Calculated properties

1. ZnSnO2 (space group P4mm): LDA (remark: without LO-TO splitting) highest phonon wavenumber at q = 0 (without LO–TO splitting) 552 cm⁻¹
2. ZrBa2S4 (space group I4/mmm): PET-OMAD-S (machine-learned potential) (remark: without LO-TO splitting) highest phonon wavenumber at q = 0 (without LO–TO splitting) 367 cm⁻¹
3. tetragonal WSi2 (space group I4/mmm), -3.6% biaxial strain in the (001) plane: WC (remark: doubtful: differences from other cells or methods may come from unequal k-meshes, smearings or other settings; without LO-TO splitting) highest phonon wavenumber at q = 0 (without LO–TO splitting) 444 cm⁻¹ [experimental value: WSi2 (I4/mmm): highest zone-centre phonon 450 cm⁻¹ (film, Raman scattering)]
4. Nb2Ge3C5 (space group R3m): PET-OMAD-S (machine-learned potential) (remark: without LO-TO splitting) highest phonon wavenumber at q = 0 (without LO–TO splitting) 706 cm⁻¹
5. In3GaSe4 (space group P3m1), -3% biaxial strain in the (0001) plane, other dimensions held: PET-OMat-S+D3(BJ) (machine-learned potential) (remark: without LO-TO splitting) highest phonon wavenumber at q = 0 (without LO–TO splitting) 269 cm⁻¹
6. B2 LiPd, +2% biaxial strain in the (001) plane, other dimensions held: PBEsol (remark: without LO-TO splitting) highest phonon wavenumber at q = 0 (without LO–TO splitting) 377 cm⁻¹
7. fluorite-type CoSi2 (space group Fm-3m): r²SCAN+rVV10 (remark: without LO-TO splitting) highest phonon wavenumber at q = 0 (without LO–TO splitting) 355 cm⁻¹
8. Ba2SnTiO6 (space group P4/mmm), +4.5% biaxial strain in the (001) plane, other dimensions held: rigid-ion Morse (force field) (remark: without LO-TO splitting) highest phonon wavenumber at q = 0 (without LO–TO splitting) 640 cm⁻¹